Simulation summary

Formula	Space group	Method	Result	lab value
cobalt monoboride	Pnma	r2SCAN meta-GGA	calculated density 7.666 g cm⁻³; mean nearest-neighbour distance 1.950 Å; unit-cell parameter a 5.113 Å; length of lattice vector b 3.045 Å; lattice parameter c 3.882 Å; shortest interatomic distance involving Co 2.064 Å	density = 7.25 g/cm³ (291 K), a = 5.247, b = 3.045, c = 3.954 Å (Guinier powder XRD, on the paper's own axes)
Ag2InGaTe4	I-4	evGW@r2SCAN	calculated lowest direct bandgap 1.136 eV	AgGa0.5In0.5Te2 (alloy, I-42d): band gap = 1.12 eV (film, 295 K, optical absorption edge)